r²SCAN gives monoclinic ordered Sn0.125Si0.875 (Cm, no. 8) an average volume per atom of 21.7 Å3/atom. GFN1-xTB (tight binding) predicts that cubic Sn (Ia-3, no. 206) has an average volume per atom of 30.0 Å3/atom. In the lab, Sn (I41/amd) shows a volume of 27.06 Å³/atom (298 K, diffraction).